crystal & symmetry & expt. & method & V/N [Å^3/atom] \\
\hline
GeSiO$_4$ & C2, #5 & - & PBEsol+D3 & 14.4 \\
rock-salt KCl & - & volume 30.94 Å³/atom (diffraction) & PBE & 32.0 \\
rock-salt YN & - & volume 14.50 Å³/atom (diffraction) & PET-OMat-S (machine-learned potential) & 14.7 \\
AlIn$_2$B$_3$N$_6$ & P31m, #157 & - & PET-MAD-S 1.6 (machine-learned potential) & 9.7 \\
tetrataenite (NiFe) & - & volume 11.49 Å³/atom (diffraction) & PET-OMat-S (machine-learned potential) & 11.2 \\
scandium aluminum nitride Sc$_2$AlN$_3$ & P$\bar{3}$m1, #164 & - & PBE & 10.5 \\
cesium tin iodide Cs$_2$SnI$_6$ & Fm$\bar{3}$m, #225 & volume 43.67 Å³/atom (293 K, diffraction) & PBEsol & 42.8 \\
ZrMo$_3$Se$_3$Te$_5$ & Pm, #6 & - & PBE+D3(BJ) & 23.2 \\
Pb$_2$Mg$_4$I$_{11}$Br & Pm, #6 & - & PET-OMat-S+D3(BJ) (machine-learned potential) & 35.3 \\
PdIn & Pm-3m & - & MACE-MPA-0 (machine-learned potential) & 17.8 \\
alpha′-Ag$_3$In & - & volume 17.79 Å³/atom (diffraction) & PBE & 19.0 \\
Bi3SbSeS2Te3 & Cm & - & PBE+D3(BJ) & 29.8 \\